DFT results

formula; space group; case; method; remark; result; observed
PdRaO2; Cmcm, no. 63; Sr_Ra, dopant: Sr, 25%; CAM-B3LYP+SOC; doubtful: the step to a band edge, which was taken from another method's bands, may not hold here; "computed widest DOS gap near the Fermi level E_F 5.890 eV; computed occupied-unoccupied gap 5.890 eV"; -
Mo3S5Te; -; neutral Mo vacancy (next to 6 S) in a sheet, 27-atom cell; DFT-HSE06; doubtful: the moment doesn't fit the electron count, so bands are partly filled on this k-mesh; "computed widest DOS gap near the Fermi level E_F 0.265 eV; computed occupied-unoccupied gap 0.000 eV; cell spin magnetic moment 1.5 μ_B; highest spin moment of any atom 0.294 μ_B"; -
Sr2LaInTe4; P2/m; neutral Sr vacancy (site 2 of 2), 32-atom cell; r²SCAN+rVV10; -; "computed widest DOS gap near the Fermi level E_F 0.498 eV; computed occupied-unoccupied gap 0.000 eV"; -
PdRb3F5; P4/mbm, no. 127; -; SCAN0; -; "computed widest DOS gap near the Fermi level E_F 5.894 eV; computed occupied-unoccupied gap 5.894 eV"; -
Mg7PTe8; Cm; far pair; DFT (LDA); -; "computed widest DOS gap near the Fermi level E_F 0.654 eV; computed occupied-unoccupied gap 0.654 eV"; -
AgTeO3; P2_1/m, no. 11; Zn_Ag (6-fold site), 1 of 8 replaced; DFT-PBEsol; -; "computed widest DOS gap near the Fermi level E_F 0.837 eV; computed occupied-unoccupied gap 0.000 eV"; -
w-boron nitride; -; Pt_B, 1 of 24 replaced; DD-RSH-CAM; -; "computed widest DOS gap near the Fermi level E_F 2.776 eV; computed occupied-unoccupied gap 2.290 eV; cell spin magnetic moment 1 μ_B; highest spin moment of any atom 0.527 μ_B"; undoped BN (hexagonal, P63/mmc): band gap 5.96 eV (indirect)
skippenite (Bi2Se2Te); R-3m; S substituting for Te, 1 in 7; PBEsol+D3(BJ); -; "computed widest DOS gap near the Fermi level E_F 0.604 eV; computed occupied-unoccupied gap 0.604 eV"; undoped Bi2Se2Te (alloy, R-3m): band gap 0.25 eV (ARPES at 10-80 K)
Tl2RbCsI4; P2/m, no. 10; -; r²SCAN+rVV10; -; "computed widest DOS gap near the Fermi level E_F 3.262 eV; computed occupied-unoccupied gap 3.262 eV"; -
LiLa2FeO6; R-3; Sr substituting for La, 1 in 8; DFT-r2SCAN; not the ground state; "computed widest DOS gap near the Fermi level E_F 1.187 eV; computed occupied-unoccupied gap 0.000 eV"; -
open-framework Si (Si24); Cmcm; -; GW (G₀W₀@PBEsol); -; "computed widest DOS gap near the Fermi level E_F 0.793 eV; computed occupied-unoccupied gap 0.793 eV"; band gap 1.3 eV (orthorhombic o-Si24 (CAS zeolite type), quasidirect, approximate)
double perovskite NbAlCa2O6; -; neutral Vac_O (site 1 of 3), 40-atom simulation cell; RS-DDH; -; "computed widest DOS gap near the Fermi level E_F 3.599 eV; computed occupied-unoccupied gap 1.977 eV"; -
indium niobate; P2/c, no. 13; Mn_In, 1 of 4 replaced; DFT-PBEsol; doubtful; computed widest DOS gap near the Fermi level E_F 0.995 eV; -
LaY3Sc4O12; Pm; Ti substituting for Sc (site 1 of 2), 1 in 8; DFT-PBEsol; -; "computed widest DOS gap near the Fermi level E_F 3.467 eV; computed occupied-unoccupied gap 0.075 eV"; -
P2WO8; C2/m; -; GW (G₀W₀@r²SCAN); -; "computed widest DOS gap near the Fermi level E_F 4.580 eV; computed occupied-unoccupied gap 4.580 eV"; -
Ga4InTe7; Pmn2_1, no. 31; -; DFT-r2SCAN; -; "computed widest DOS gap near the Fermi level E_F 1.213 eV; computed occupied-unoccupied gap 0.000 eV"; -
CuAu-ordered copper indium sulfide; -; -; PBE0; -; "computed widest DOS gap near the Fermi level E_F 1.882 eV; computed occupied-unoccupied gap 1.882 eV"; CuInS2 (chalcopyrite, I-42d): band gap 1.5 eV
HgCd5Se6; Cm, no. 8; Cu_Cd (site 4 of 5), 1 of 15 replaced; DFT-HSE06; -; "computed widest DOS gap near the Fermi level E_F 0.647 eV; computed occupied-unoccupied gap 0.238 eV"; -
Pb2K2Ge2O7; P-3, no. 147; -; DD-RSH-CAM+SOC; -; "computed widest DOS gap near the Fermi level E_F 5.219 eV; computed occupied-unoccupied gap 5.219 eV"; -
α-Cs2CdI4; P21/m; neutral I vacancy (3-fold site), 28-atom cell; DFT-PBEsol; -; "computed widest DOS gap near the Fermi level E_F 1.516 eV; computed occupied-unoccupied gap 0.521 eV"; -
BaHBr2; P2/m, no. 10; -; DFT-r2SCAN; -; "computed widest DOS gap near the Fermi level E_F 5.201 eV; computed occupied-unoccupied gap 5.201 eV"; -
TaTlFr2O4; Imm2, no. 44; S_O (5-fold site), dopant: S, 25%; DFT-HSE06; -; "computed widest DOS gap near the Fermi level E_F 4.065 eV; computed occupied-unoccupied gap 4.065 eV"; -
orthorhombic AgCNS; -; vanadium substitutional on Ag, 1 of 8 replaced; DFT-r2SCAN; -; "computed widest DOS gap near the Fermi level E_F 0.882 eV; computed occupied-unoccupied gap 0.787 eV"; AgCNS (C2/c): band gap 3.4 eV (powder, nanostructure, diffuse reflectance)
Bi2Si3O8Br; P1, no. 1; middle dopant pair; DFT-HSE06; -; "computed widest DOS gap near the Fermi level E_F 3.207 eV; computed occupied-unoccupied gap 1.665 eV"; -